Task: estimate the PBEsol result for Cl_O (site 2 of 3) in monoclinic SnSi2O6 in C2, no. 5 (1 in every 24 substituted).
Answer: calculated largest eigenvalue gap in the neighborhood of the Fermi level 2.534 eV and calculated gap between the highest occupied and lowest unoccupied levels 0.000 eV

Task: estimate the RPBE result for Sn_Sb in rhombohedral ordered AlP0.5Sb0.5 in R3m, no. 160 (1 in every 7 substituted).
Answer: calculated largest eigenvalue gap in the neighborhood of the Fermi level 0.206 eV and calculated gap between the highest occupied and lowest unoccupied levels 0.000 eV

Task: estimate the HSE06 result for V_Se (q = 0) in wurtzite MgSe in P6_3mc, no. 186 (cell size N_atoms = 36).
Answer: calculated largest eigenvalue gap in the neighborhood of the Fermi level 2.736 eV and calculated gap between the highest occupied and lowest unoccupied levels 2.736 eV
When undoped MgSe (zincblende, F-43m) is measured, the band gap is 4.0 eV.

Task: estimate the PBEsol0 result for P substituting for O in Na3OCl in Pm-3m (25% P).
Answer: calculated largest eigenvalue gap in the neighborhood of the Fermi level 1.671 eV, calculated gap between the highest occupied and lowest unoccupied levels 0.000 eV, net μ_spin per cell 1 μ_B and highest spin magnetic moment among all atomic sites 0.390 μ_B

Q: What does LDA give for V_Al (q = 0) (site 2 of 2) in monoclinic ordered In0.25Ga0.25Al0.5N in Pm, no. 6 (cell size N_atoms = 32)?
A: The calculated largest eigenvalue gap in the neighborhood of the Fermi level is 1.490 eV and the calculated gap between the highest occupied and lowest unoccupied levels is 0.139 eV.

Task: estimate the HSE06+D3(BJ) result for CuPt-ordered Ga0.5Al0.5As.
Answer: calculated largest eigenvalue gap in the neighborhood of the Fermi level 1.829 eV and calculated gap between the highest occupied and lowest unoccupied levels 1.829 eV

Q: What does PBE give for monoclinic ordered Mg0.2Zn0.8Te in Cm, no. 8?
A: The calculated largest eigenvalue gap in the neighborhood of the Fermi level is 1.297 eV and the calculated gap between the highest occupied and lowest unoccupied levels is 1.297 eV.

Q: What does r2SCAN give for V_N (q = 0) (site 1 of 4) in rhombohedral GeSi2N4 in R3m, no. 160 (cell size N_atoms = 28)?
A: The calculated largest eigenvalue gap in the neighborhood of the Fermi level is 1.328 eV and the calculated gap between the highest occupied and lowest unoccupied levels is 0.000 eV.

Q: What does PBEsol give for cubic ordered CdTe0.25Se0.75 in P-43m, no. 215?
A: The calculated largest eigenvalue gap in the neighborhood of the Fermi level is 0.424 eV and the calculated gap between the highest occupied and lowest unoccupied levels is 0.424 eV.

Q: What does rev-vdW-DF2 give for rhombohedral SnPS3 in R-3, no. 148?
A: The calculated largest eigenvalue gap in the neighborhood of the Fermi level is 1.446 eV and the calculated gap between the highest occupied and lowest unoccupied levels is 1.446 eV.

Q: What does HSE06@PBE give for N_O in rutile GeO2 (1 in every 16 substituted)?
A: The calculated largest eigenvalue gap in the neighborhood of the Fermi level is 2.791 eV, the calculated gap between the highest occupied and lowest unoccupied levels is 2.791 eV, the net μ_spin per cell is 1 μ_B and the highest spin magnetic moment among all atomic sites is 0.304 μ_B.
In experiments on undoped GeO2 (rutile, P42/mnm), the band gap is 4.68 eV (10 K, optical absorption).

Q: What does HSE06@PBE give for CdMgZn2Se4 in P-42m?
A: The calculated largest eigenvalue gap in the neighborhood of the Fermi level is 2.101 eV and the calculated gap between the highest occupied and lowest unoccupied levels is 2.101 eV.

Q: What does PBEsol give for Hf_Zr in tetragonal ordered Ba0.5Sr0.5Zr0.5Ti0.5O3 in P4_2/m, no. 84 (1 in every 4 substituted)?
A: The calculated largest eigenvalue gap in the neighborhood of the Fermi level is 2.492 eV and the calculated gap between the highest occupied and lowest unoccupied levels is 2.492 eV.

Q: What does HSE06@PBE give for V_Te (q = 0) (next to 1 Cd and 3 Zn) in trigonal ZnCd2SeTe2 in P3m1, no. 156 (cell size N_atoms = 24)?
A: The calculated largest eigenvalue gap in the neighborhood of the Fermi level is 1.508 eV and the calculated gap between the highest occupied and lowest unoccupied levels is 1.508 eV.

Q: What does PBE give for GeSi5 in P3m1?
A: The calculated largest eigenvalue gap in the neighborhood of the Fermi level is 0.569 eV and the calculated gap between the highest occupied and lowest unoccupied levels is 0.569 eV.

Q: What does TASK give for Ti_Pt (q = 0) (next to 1 Ge, 3 Si and 4 Ti) in rhombohedral ordered TiPtGe0.5Si0.5 in R3m, no. 160 (cell size N_atoms = 24) (remark: doubtful: the moment doesn't fit the electron count, so bands are partly filled on this k-mesh)?
A: The calculated largest eigenvalue gap in the neighborhood of the Fermi level is 0.392 eV and the calculated gap between the highest occupied and lowest unoccupied levels is 0.000 eV.